First-principles data

VMnAu [P4/nmm] was studied in DFT (PBEsol), where its magnetic moment per atom equals 0.00 μB per atom.

Within G0W0@HSE06, Fe3Ta2Mo2O12 [P1] (start: HSE06) is found to have a G0W0 quasiparticle band gap with an HSE06 starting point of 1.66 eV, a smallest same-spin direct gap from G0W0 on top of HSE06 of 1.73 eV, an energy separation between spin-up and spin-down conduction band minima from one-shot GW on HSE06 of 0.82 eV and a valence band edge spin splitting (HSE06+G0W0) of 2.11 eV.

Pa2NiC2 [I4/mmm] was studied in r2SCAN meta-GGA, where its magnetic moment per atom equals 0.00 μB per atom.

cubic CoSe2 [Pa-3] was studied in r2SCAN meta-GGA, where its compression modulus equals 92 GPa.

Within r2SCAN meta-GGA, Fe2Pt5Al [Cmmm] is found to have a magnetic moment per atom of 0.00 μB per atom.

Cd17Br32 [R-3] was studied in r2SCAN+rVV10, where its enthalpy of formation equals -0.88 eV per atom.

Within r2SCAN meta-GGA, Sr2TiVN4 [P4/nmm] is found to have a ρ_calc of 4.84 g/cm^3, a formation energy ΔEcp relative to the most competing phases of 69 meV atom⁻¹, a cohesive energy (E_coh) of 5.45 eV per atom and a density of states at the Fermi level of 0.11 per eV per atom.

Pt5CuIn4 [Pmm2] was studied in BEEF-vdW, where its enthalpy of formation equals -0.40 eV per atom.

Mn4Fe4C [I4/mmm] was studied in r2SCAN meta-GGA, where its compression modulus equals 167 GPa.

Within r2SCAN meta-GGA, Mn4GaGe (201) [P4/nmm] is found to have a specific surface energy of 1.48 J m-2.

In2TeSe4 [C2] was studied in r2SCAN+rVV10, where its computed smallest direct gap equals 1.40 eV.

Within r2SCAN meta-GGA, K4AgTeS2 (11-2) [C2] (remark: may be polar) is found to have a specific surface energy of 0.27 J m-2.

Within r2SCAN meta-GGA, ZnO (zinc oxide) [P42/mcm] is found to have an enthalpy of formation of -1.22 eV per atom. Experiment gives ZnO (wurtzite, P63mc) a formation enthalpy of -83.2 kcal/mol, or -1.8 eV/atom.

Within r2SCAN meta-GGA, Sr3Zr2O7 [I4/mmm] is found to have a compression modulus of 140 GPa.

Within r2SCAN+rVV10, Cs2PtI2Cl4 [I4/mmm] is found to have a magnetic moment per atom of 0.00 μB per atom.

Within r2SCAN meta-GGA, Ca2CuIn [Cmcm] is found to have an enthalpy of formation of -0.32 eV per atom.

CuAuTa2Se5 [P2/m] was studied in r2SCAN+rVV10, where its magnetic moment per atom equals 0.00 μB per atom.

Within r2SCAN+rVV10, Co2FeRuS5 [Pca21] is found to have a magnetic moment per atom of 0.00 μB per atom.

Within r2SCAN meta-GGA, Ru7C [P63/mmc] is found to have a computed energy band gap of 0.00 eV.

Within r2SCAN meta-GGA, RaMn2N2 [Pnma] is found to have a modulus of elasticity in shear of 36 GPa and a Young's modulus E of 92 GPa.

Within r2SCAN+rVV10, YMoSe3 [P-1] is found to have an average volume per atom of 23.7 Å³/atom.

CsFeP2O7 (cesium iron pyrophosphate) [P21/c] was studied in r2SCAN+U, where its average volume per atom equals 14.3 Å³/atom. As measured, it has a volume of 14.09 Å³/atom (293 K, diffraction).

Pb2TiO6 [P63/mmc] was studied in r2SCAN+rVV10, where its average volume per atom equals 13.6 Å³/atom.

Within r2SCAN+U, by a search for non-collinear orders, ZnWO3 [Fddd] is found to have a net magnetic moment (non-collinear calculation) of 0.00 μB per formula unit.

Ni2AlSi [P4/mmm] was studied in r2SCAN meta-GGA, where its ρ_calc equals 6.35 g/cm^3, its cohesive energy (E_coh) equals 4.93 eV per atom and its density of states at the Fermi level equals 0.231 per eV per atom.

Within DFT (PBEsol), ZrFeBi [F-43m] is found to have a compression modulus of 120 GPa.

Within r2SCAN+rVV10, AuP [Imma] (no spin) is found to have an average volume per atom of 20.9 Å³/atom.

Within r2SCAN meta-GGA, Fe6CoPt2 (107) [I4/mmm] is found to have a workfunction of 4.60 eV.

Sc3HfH8 [Cmmm] was studied in r2SCAN meta-GGA, where its modulus of elasticity in shear equals 74 GPa and its Young's modulus E equals 182 GPa.

Within r2SCAN+rVV10, Ag4ZnS3 [P1] is found to have a magnetic moment per atom of 0.00 μB per atom.

Within HSE06 hybrid DFT, Ra2LaTaO6 [R-3] is found to have a computed energy band gap of 5.04 eV.

Be23Si5N22 [Pm] was studied in r2SCAN meta-GGA, where its ρ_calc equals 2.95 g/cm^3, its formation energy ΔEcp relative to the most competing phases equals 36 meV atom⁻¹ and its cohesive energy (E_coh) equals 5.58 eV per atom.